DFT results

DFT-PBE predicts that PbBrI (R3m) has a theoretical direct gap Eg,dir of 2.423 eV.

DFT-PBEsol gives the (010) surface of GeSiO4 (Cmmm) (12.4 Å film) a theoretical direct gap Eg,dir of 2.068 eV.

r2SCAN+D3(BJ) gives Ga2AlIn3P3As3 (Cm) a theoretical direct gap Eg,dir of 0.689 eV.

DFT-PBE predicts that a sheet of CdI2-type germanium diiodide (4L) has a theoretical direct gap Eg,dir of 2.066 eV. Experiment gives bulk GeI2 (P-3m1) a band gap of 2.59 eV (optical measurement).

RPBE gives HfO2 (Pca21) a theoretical direct gap Eg,dir of 4.654 eV. In experiments on HfO2 (monoclinic, P21/c), the smallest direct gap is 5.61 eV (powder, 300 K, diffuse reflectance).

PBE0@PBE predicts that the (100) surface of Ga5As4Sb (Imm2) (8.2 Å film) has a theoretical direct gap Eg,dir of 2.149 eV.

DFT (LDA) predicts that a (110)-oriented surface of galena (lead sulfide) (8.5 Å thick) has a theoretical direct gap Eg,dir of 1.196 eV. When bulk PbS (rocksalt, Fm-3m) is measured, the smallest direct gap is 0.41 eV (300 K, direct).

PBE+D3(BJ) predicts that a sheet of CdI2-type hafnium disulfide (4L) has a theoretical direct gap Eg,dir of 1.865 eV.

PBE+rVV10L predicts that a sheet of GeBi2Te4 (R-3m) (2L) has a theoretical direct gap Eg,dir of 0.596 eV. Experimentally, bulk GeBi2Te4 (R-3m) has a band gap of 0.18 eV.

SCC-DFTB+LJ (tight binding) gives a (110)-oriented surface of diamond (carbon) (hydrogen-terminated film, 20.1 Å thick) a theoretical direct gap Eg,dir of 6.918 eV. Experiment gives bulk C (diamond, Fd-3m) a smallest direct gap of 7.3 eV.

HSE06@PBE gives the (11-20) surface of wurtzite SiGe (P63mc) (3.9 Å film, hydrogen-capped) a theoretical direct gap Eg,dir of 4.065 eV.

r2SCAN+D3(BJ) gives a (11-20) film of Cd2PCl (about 9 Å thick (on the ordered crystal's own axes), with As for the outermost P) a theoretical direct gap Eg,dir of 1.177 eV.